First-principles data

DFT-HSE06 run on ordered Mg0.2Hg0.8Te (R3m), lattice fixed to that of CdHg4Te5 finished: computed E_g = 0.27 eV
DFT-PBEsol run on Hf2MoAg (P4/mmm) finished: bulk modulus = 142 GPa
DFT-r2SCAN run on NiPtBr6 (R-3) (remark: not the ground state) finished: wavenumber of the lowest-lying optical phonon at the Brillouin zone centre (negative if imaginary) = 61.80 1/cm
DFT-r2SCAN run on KTl2TaO4 (Cm), -0.5% biaxial strain in the (001) plane finished: computed E_g = 3.33 eV
DFT-HSE06 run on HfTeH2 (R-3m) finished: computed direct band gap = 0.922 eV
HISS run on Li2ZnSnSTe3 (Cm) finished: computed E_g = 1.60 eV
DFT-PBEsol run on β1-Cu3Al, +2% [001] uniaxial strain (remark: without LO-TO splitting) finished: ω_max(Γ) = 299 1/cm
PET-OMAD-S (machine-learned potential) run on α-V2O5, (100)-plane biaxial strain: +1.5% finished: mean atomic volume = 13.1 Å^3/atom [observed: unstrained V2O5 (Pmmn): volume 12.65 Å³/atom (diffraction)]
r2SCAN+D3(BJ) run on Mo3S5Te (Cm) finished: computed E_g = 0.85 eV
DFT-PBEsol run on CaCd3O4 (Pm-3m) finished: wavenumber of the lowest-lying optical phonon at the Brillouin zone centre (negative if imaginary) = 96.83 1/cm
TASK run on Cd2TiSe2S2 (Fmm2) finished: computed direct band gap = 2.227 eV
BEEF-vdW run on hexagonal Pd2Ge (P-62m) finished: mean atomic volume = 15.7 Å^3/atom
r2SCAN+D3(BJ) run on ordered Mg0.75Hg0.25O (P3m1) finished: computed E_g = 0.59 eV
DFT-r2SCAN run on FrBrCl (C2/m), pressure: 4 GPa finished: unit cell dimension a = 20.90 Å, unit-cell edge length b = 4.540 Å, c = 4.539 Å, mass per unit volume = 5.346 g/cm3, mean NN distance = 2.830 Å, shortest Cl nearest-neighbour distance = 2.759 Å
DFT-PBEsol run on Sc4BiSb3S4 (I4mm) finished: formation energy per atom = -1.27 eV atom⁻¹
PBEsol+D3(BJ) run on BSe (P-3m1) finished: mean atomic volume = 15.4 Å^3/atom